With DFT-PBEsol, we obtain for cubic BeTe [F-43m] (biaxial ε_∥ = +0.8%, (001) plane) a volume of 22.2 Å³/atom. As measured, unstrained TaN (P-6m2) has a volume of 10.78 Å³/atom (diffraction). Calculations on θ-TaN (+1.5% strain applied along the [1-100] axis) with DFT-PBEsol yield a volume of 10.7 Å³/atom. With DFT-PBE, we obtain for trigonal NbTaC [P3m1] a volume of 14.0 Å³/atom. Calculations on GaSb (biaxial ε_∥ = -0.75%, (110) plane) with DFT-PBE yield a volume of 30.0 Å³/atom. In experiments on unstrained NaBr (Fm-3m), the volume is 26.64 Å³/atom (diffraction). Calculations on rock-salt NaBr (+1% strain applied along the [001] axis) with r2SCAN+D3(BJ) yield a volume of 25.8 Å³/atom. With DFT-PBEsol, we obtain for tetragonal Sr2TeO [P4/mmm] a volume of 28.4 Å³/atom. With DFT-PBEsol, we obtain for cubic Rb4Br3Cl [Pm-3m] a volume of 39.0 Å³/atom. Calculations on half-Heusler PtTiGe with DFT-PBEsol yield a volume of 17.3 Å³/atom.